DFT results

Compound	Space group	System	Functional	Remark	Result	experimental value
Ir2Ni	P-3m1	+2% uniaxial strain along [11-20]	LDA	without LO-TO splitting	top optical phonon 280 cm-1	-
ordered Mg0.5Cd0.5O	Pmmn	-	GGA-PBEsol	without LO-TO splitting	top optical phonon 502 cm-1	-
Cs2CaBrClI2	Immm	-	r²SCAN	-	highest zone-centre vibration of the computed cell 246.2 cm⁻¹; energy of mixing from Cs2CaCl2I2 and Cs2CaBr2I2 in the I4/mmm structure 0.825 meV/atom	-
Sr2Au2MgO2Se2	I4/mmm	-	MACE-MPA-0+D3(BJ) (machine-learned potential)	-	volume 17.6 Å³/atom	-
Eu2CdBi2	Cmc21	-	LDA+U	-	density of states within about 0.2 eV of the Fermi level 0.061 states/eV per atom; spin polarisation near the Fermi level 33.90 %; largest spin moment on one atom 6.765 μB	-
SrMgGa4	P-6m2	-	HSE	-	bulk modulus 46 GPa	-
wurtzite AlP	-	at 6 GPa	HSE	-	calculated band gap 2.62 eV	AlP (F-43m) at ambient pressure: band gap 2.45 eV (300 K, indirect absorption edge)
ScNaSe2	R3m	-	MS2	-	calculated smallest direct gap 2.382 eV	-
ZnO	F-43m	-1.2% uniaxial strain along [001]	mBEEF	-	calculated band gap 1.25 eV	unstrained ZnO (zinc blende, F-43m): band gap 3.27 eV
V2PdN	R-3m	-	HSE	-	calculated band gap 0.00 eV	-
fergusonite LuTaO4	C2/c	-2.4% biaxial strain in the (001) plane	r²SCAN50+SOC	-	calculated smallest direct gap 9.116 eV	-
Pt6GaSb	Fm-3m	-	r²SCAN+SOC	-	density of states within about 0.2 eV of the Fermi level 0.415 states/eV per atom	-